With DFT-r2SCAN, we obtain for spinel CdAl₂O₄ (P = 4 GPa) a cell volume per atom of 10.3 A^3/atom. Calculations on MoSbF₆ (R3̄, #148) with DFT-r2SCAN yield a threshold energy for strong absorption (10 per micrometer) of 4.557 eV, a spectral reflectance at 589 nm of 8.858 %, an optical constant n at 589 nm of 1.847, a k at 589 nm of 0.000, an optical constant n at 193 nm of 1.364 and a k at 193 nm of 0.761. Calculations on YGe₃ (Cmcm, #63) (under biaxial strain of +2% in the (100) plane) with r2SCAN+D3(BJ)-ATM yield a mean density of states in a window of roughly ±0.2 eV centred on E_F of 0.298 states/eV per atom, an energy difference ΔE with respect to the unstrained lattice of 8.306 meV per atom and a ⟨σ_∥⟩ (tension positive) of 3.192 GPa. With MACE-MPA-0 (machine-learned potential), we obtain for TaWMo2C4 (P3m1) (+1% biaxial strain in the (0001) plane) an energy difference ΔE with respect to the unstrained lattice of 4.269 meV per atom and a ⟨σ_∥⟩ (tension positive) of 6.341 GPa. With MACE-MPA-0 (machine-learned potential), we obtain for MnNi₈Pt₂Pd (Amm2, #38) an E_form of -0.09 eV/atom. Calculations on CN₆O (Pnma, #62) (P = 1 GPa) with rev-vdW-DF2 yield a cell volume per atom of 12.3 A^3/atom. Measurements on CN6O (Pnma) at ambient pressure find a volume of 13.58 Å³/atom (150 K, diffraction). Calculations on Ba₃OS₂ (P3̄m1, #164) (17% unlike-species pairs, P3m1 ordering) with TASK yield a computed energy gap of 3.45 eV. With DFT-r2SCAN, we obtain for In₆AlAs₇ (R3m, #160) a m_e* of 0.02 m0. With OFR2, we obtain for Co₃Fe₂Pt (P3m1, #156) a mean density of states in a window of roughly ±0.2 eV centred on E_F of 0.985 states/eV per atom, a DOS spin polarization near E_F of -68.74 % and a maximum local spin moment of 2.827 μB. With PBEsol+DMFT, we obtain for Cu₃SF₈ (C222, #21) a maximum PM-phase persistent d-shell moment of 0.000 μB, a maximum equal-time d-shell moment of 0.106 μB and a mass enhancement m*/m of 1.000. Calculations on FeCo₂Ga (Fm3̄m, #225) with DFT-r2SCAN yield a unit-cell parameter a of 5.669 Å, a crystal density of 8.877 g/cc, an avg. NN distance r_NN of 2.455 Å, a d_min(Fe–first shell) of 2.455 Å and a maximum first-shell bond length around iron of 2.455 Å. In the lab, FeCo2Ga (Fm-3m) shows a = 5.737 Å. With DFT-HSE06, we obtain for CaHfPb₂O₆ (F4̄3m, #216) a computed lowest direct bandgap of 4.276 eV and a median optical transition energy of 8.298 eV. With B3LYP, we obtain for AlIn2GaP3Sb (Pm) (-0.8% biaxial strain in the (001) plane) a computed lowest direct bandgap of 1.516 eV. With LAK, we obtain for TaPt₆Sn (P4/mmm, #123) (in the TaPt₆Ga lattice) a mean density of states in a window of roughly ±0.2 eV centred on E_F of 0.438 states/eV per atom. Calculations on Fe2CoGe (F-43m) (-2% biaxial strain in the (110) plane) with r2SCAN+SOC yield a mean density of states in a window of roughly ±0.2 eV centred on E_F of 0.556 states/eV per atom, a maximum local spin moment of 2.770 μB and a largest magnitude of the atomic orbital moment μ_L of 0.037 μB. With DFT-PBEsol, we obtain for Ag₂CdSiS₃Te (Cm, #8) an E_form of -0.36 eV/atom.